First-principles data

| Compound | Symmetry | System | Theory | Remark | Result | experiment |
|---|---|---|---|---|---|---|
| monoclinic SnCoNa2O4 | P2/m | F at the O position (3-fold site), 1 in 16 | r2SCAN+rVV10 | - | calculated maximum gap around the Fermi energy 0.581 eV; calculated energy gap between occupied and unoccupied states 0.000 eV | - |
| CaSnP2O8 | C2/m | Sb substituting for P, 1 in 6 | DFT (r2SCAN) | - | calculated maximum gap around the Fermi energy 3.595 eV; calculated energy gap between occupied and unoccupied states 3.595 eV | - |
| cubic spinel Ga2ZnO4 | - | - | DD-PBE0 | - | calculated maximum gap around the Fermi energy 5.227 eV; calculated energy gap between occupied and unoccupied states 5.227 eV | - |
| monoclinic LuCa4B3O10 | Cm | - | hybrid DFT (HSE06) | - | calculated maximum gap around the Fermi energy 6.182 eV; calculated energy gap between occupied and unoccupied states 6.182 eV | - |
| Ga7P3As3Sb | Imm2 | Fe substituting for Ga (site 7 of 7), 1 in 14 | HISS | doubtful | calculated maximum gap around the Fermi energy 0.646 eV | - |
| LaTaO4 | Cmc21 | Nb substituting for La, 1 in 4 | hybrid DFT (HSE06) | - | calculated maximum gap around the Fermi energy 3.451 eV; calculated energy gap between occupied and unoccupied states 1.081 eV; net magnetic moment of the simulation cell (spin only) 2 Bohr magnetons | - |
| trigonal Sn5S4Se6 | P3m1 | - | HSE06+D3 | - | calculated maximum gap around the Fermi energy 1.179 eV; calculated energy gap between occupied and unoccupied states 1.179 eV | SnS0.8Se1.2 (alloy, P-3m1): optical gap = 1.53 eV (300 K, piezoreflectance) |
| GaAl5N4P2 | P3m1 | neutral Al-on-P antisite (next to 4 Al), 36-atom cell | M05 | doubtful | calculated maximum gap around the Fermi energy 0.679 eV; calculated energy gap between occupied and unoccupied states 0.679 eV | - |
| rhombohedral Al4Ga4P7As | R3m | - | BEEF-vdW | - | calculated maximum gap around the Fermi energy 1.315 eV; calculated energy gap between occupied and unoccupied states 1.315 eV | - |
| monoclinic RbCsTe3 | Cc | - | revPBE0 | - | calculated maximum gap around the Fermi energy 1.833 eV; calculated energy gap between occupied and unoccupied states 1.833 eV | - |
| wurtzite-derived MgGeN2 | - | Co at the Ge position, 12.5% Co | DFT (LDA) | doubtful | calculated maximum gap around the Fermi energy 0.701 eV | MgGeN2 (Pna21): band gap = 4.28 eV (film, optical transmittance) |
| tetragonal MgGeP2 | I-42d | - | CAM-B3LYP | - | calculated maximum gap around the Fermi energy 4.783 eV; calculated energy gap between occupied and unoccupied states 4.783 eV | MgGeP2 (sphalerite, F-43m): band gap = 2.0 eV |
| trigonal Bi2Cs3Br9 | P-3m1 | - | N12 | - | calculated maximum gap around the Fermi energy 2.587 eV; calculated energy gap between occupied and unoccupied states 2.587 eV | band gap = 2.59 eV (undoped) |
| Zn4STe3 | Cm | - | DFT (LDA) | - | calculated maximum gap around the Fermi energy 0.630 eV; calculated energy gap between occupied and unoccupied states 0.630 eV | - |
| keatite (SiO2) | - | - | HISS | - | calculated maximum gap around the Fermi energy 8.659 eV; calculated energy gap between occupied and unoccupied states 8.659 eV | SiO2 (quartz, P3121): band gap = 9.0 eV (approximate) |
| trigonal AlGa3Se2S2 | P3m1 | - | r2SCAN+D3(BJ) | - | calculated maximum gap around the Fermi energy 1.615 eV; calculated energy gap between occupied and unoccupied states 1.615 eV | - |